At the MACE-MPA-0 (machine-learned potential) level, Ag3Cu2PdSn2 (R3m) shows a lowest optical phonon at the zone centre (negative if imaginary) of 27.52 cm⁻¹.
According to DFT (PBEsol), NaInGeF6 (F-43m) (remark: doubtful) has an electron effective mass of 0.99 m_e.
At the SevenNet-l3i5+D3(BJ) (machine-learned potential) level, rock-salt CdS (Fm-3m) shows a formation energy of -0.63 eV/atom. Experimentally, CdS (greenockite, P63mc) has a formation enthalpy of -161.9 kJ/mol (298.15 K).
According to SevenNet-0 (machine-learned potential), Sn4Ge2SeTe5 (P3m1) has a lowest optical phonon at the zone centre (negative if imaginary) of 14.93 cm⁻¹.
At the DFT (PBEsol) level, a 2D sheet of Bi2Te2Se (+0.8% biaxial strain in its plane) (remark: without LO-TO splitting) shows a highest zone-center phonon of 156 cm-1.
At the PBE+U level, Mn3FeSi2O8 (P2_1) shows a lattice constant a of 4.948 Å, a lattice constant b of 10.69 Å, a lattice constant c of 6.283 Å and a β of the conventional cell of 90.00 °.
According to GFN1-xTB (tight binding), B3P2As (I-4m2) (+1% uniaxial strain along [100]) (remark: without LO-TO splitting) has a highest zone-center phonon of 759 cm-1.
At the DFT (PBEsol) level, ordered Ga0.25Al0.75N (Cm) shows a hole mass (harmonic mean over directions) of 0.658 m_e.
According to HSE06@PBE, Ga2Al4PAs5 (Cm) has a computed smallest direct gap of 1.822 eV.
At the PET-OMAD-S (machine-learned potential) level, MoSi3C4 (P3m1) shows a formation energy of -0.03 eV/atom.
At the r2SCAN meta-GGA level, Nb8CN7 (C2/m) (-1% uniaxial strain along [100]) shows a volume of 10.7 Å³/atom.
According to PBE+U, Eu3Pd7BC (P6_3/mmc) has a volume of 17.7 Å³/atom.
According to r2SCAN meta-GGA, Na3V2NiO6 (P-1) has a computed gap between filled and empty bands at the mesh's k-points, which can be wider than the band gap (0 if under 0.1 eV) of 0.43 eV.
At the r2SCAN+D3(BJ) level, GeGa2Te4 (R-3m) shows a volume of 27.2 Å³/atom.
At the PBE+D3(BJ) level, InLiH2F2 (R3m) (on the lattice of YLiH2F2) shows a mean distance to the nearest neighbour of 2.005 Å and a mean distance from the In site to its 8 nearest neighbours of 2.191 Å.
At the Stillinger-Weber (force field) level, Cd4ZnTe5 (Cm) (-1% biaxial strain in the (001) plane) shows a volume of 32.4 Å³/atom.
According to DFT (PBEsol), ordered GeS0.5Te0.5 (Pm) (+1.5% shear strain between [001] and [010]) has a lowest optical phonon at the zone centre (negative if imaginary) of 58.48 cm⁻¹.
At the DFT (PBE) level, CaZrCSe (P3m1) shows a computed smallest direct gap of 1.083 eV.
According to r2SCAN meta-GGA, Cr6C5 (C2/m) has a mean distance from the Cr site to its 5 nearest neighbours of 2.007 Å.
At the LAK level, Ti6FeTeS (P-6) shows a density of states within about 0.2 eV of the Fermi level of 0.832 states/eV per atom.
At the DFT (PBEsol) level, ZrTiWSi6 (P2) (-1.5% biaxial strain in the (001) plane) shows a density of states within about 0.2 eV of the Fermi level of 0.246 states/eV per atom, an energy relative to the unstrained cell of 9.120 meV/atom and a mean in-plane stress, positive in tension of -6.891 GPa.
According to DFT (PBE), Si5C4Ge (Cm) (+6.75% shear strain between [100] and [010]) has a mean distance to the nearest neighbour of 1.853 Å, a shortest distance from C to its first shell of neighbours of 1.590 Å and a longest distance from C to its first shell of neighbours of 2.021 Å.
According to PET-OMat-S (machine-learned potential), 4H-Si has a bulk modulus of 90 GPa. Experimentally, Si (diamond, Fd-3m) has a bulk modulus of 98.8 GPa.
At the DFT (PBEsol) level, wurtzite MgO (at 6 GPa) shows a computed smallest direct gap of 3.491 eV. In experiments on MgO (Fm-3m) at ambient pressure, the band gap is 7.8 eV.
According to DFT (PBEsol), PtCo11 (Pmm2) (at 10 GPa) has a volume of 10.4 Å³/atom.
At the r2SCAN meta-GGA level, ordered CsTlBr1.5Cl1.5 (Fmm2) shows a hole mass (harmonic mean over directions) of 0.530 m_e.
According to PBE+U, EuRh9Ge4 (I4/mcm) has a largest spin moment on one atom of 6.710 μB.
At the GW (G0W0@PBE) level, SiGeN2O (P21) shows a computed band gap of 5.95 eV.
At the DFT (PBE) level, cubic LaGaO3 shows an electron effective mass of 0.63 m_e.
At the PBE+D3(BJ) level, NbMoS4 (R3m) shows a lattice constant a of 3.228 Å, a lattice constant c of 35.23 Å, a density of 4.971 g/cm³, a mean distance to the nearest neighbour of 2.431 Å, a shortest distance from S to its first shell of neighbours of 2.413 Å and a longest distance from S to its first shell of neighbours of 2.451 Å.
At the PW91 level, CuAuRe2O8 (I-4) (remark: doubtful) shows a hole mass (harmonic mean over directions) of 3.061 m_e.
According to MACE-MPA-0 (machine-learned potential), RbCaInP2 (P-4m2) (+2.4% biaxial strain in the (001) plane, other dimensions held) has an energy relative to the unstrained cell of 5.443 meV/atom and a mean in-plane stress, positive in tension of 0.994 GPa.